[DFT-PBEsol] SiGe [R3m], -3% biaxial strain in the (11-20) plane: strain energy per atom = 22.73 meV atom⁻¹, ⟨σ∥⟩ (tension positive) = -5.582 GPa
[DFT-PBE] Zr2GeSiO8 [Imm2, orthorhombic]: effective mass of electrons = 0.46 m_0
[DFT (LDA)] AlIn5N6 [Cm, monoclinic], +1.5% strain applied along the [100] axis: strain energy per atom = 1.615 meV atom⁻¹, uniaxial tensile stress (negative in compression) = 2.418 GPa
[DFT-PBEsol] FeB-type hafnium monosilicide [Pnma, orthorhombic]: cell volume per atom = 16.7 Å3/atom; vs measured: volume 16.97 Å³/atom (diffraction)
[DFT-HSE06] alumina [R3m, rhombohedral]: computed minimum vertical band gap = 6.041 eV; vs measured: Al2O3 (sapphire, R-3c): band gap 9.0 eV
[DFT-PBE] LaPt2GeSi [Pmm2], +4.5% biaxial strain in the (100) plane, other dimensions held: density of electronic states g(E) within roughly 0.2 eV on either side of the Fermi level = 0.577 states/eV per atom, strain energy per atom = 65.37 meV atom⁻¹, ⟨σ∥⟩ (tension positive) = 10.48 GPa
[DFT (LDA)] Pt2Mo-type Ni2V [Immm, orthorhombic], under biaxial strain of -1.5% in the (100) plane, other dimensions fixed: mean Fermi speed = 3.682 10⁵ m/s, strain energy per atom = 9.755 meV atom⁻¹, ⟨σ∥⟩ (tension positive) = -10.12 GPa
[DFT-PBEsol] RhCu [P3m1]: calculated density = 10.92 g/cm^3, average nearest-neighbor distance = 2.564 angstrom, unit cell dimension a = 2.633 angstrom, lattice parameter c = 8.432 angstrom, average nearest-neighbor distance at the 12-coordinate Cu site = 2.599 angstrom
[DFT-PBE] Ga6BAs3Sb4 [R3m]: ΔEf = -0.09 eV/atom
[DFT (LDA)] FeAuO2 [C2/m, monoclinic]: magnetization M = 0.00 μB/atom
[DFT-PBEsol] Pb3ZrTi2O9 [Cm]: cell volume per atom = 13.1 Å3/atom
[DFT-PBE] PbSnSSe [Pmm2]: unit cell dimension a = 4.245 angstrom, b = 6.041 angstrom, lattice parameter c = 4.405 angstrom, calculated density = 6.424 g/cm^3, average nearest-neighbor distance = 2.894 angstrom
[PBE+D3(BJ)] Ti3TaSe8 [P-3m1, trigonal], +2.4% equibiaxial strain in (0001): perpendicular strain ε⊥ along the (0001) normal = -1.150 %
[DFT-r2SCAN] SnZr3S8, two-dimensional structure: electron affinity χ = 6.47 eV
[RPBE] AlCd7 [P4/mmm, tetragonal]: density of electronic states g(E) within roughly 0.2 eV on either side of the Fermi level = 0.347 states/eV per atom
[vdW-DF-C09] Ge2V2Te5 [P-3m1, trigonal], P-3m1 ordering, 29% unlike pairs: largest atomic spin magnetic moment = 2.364 μB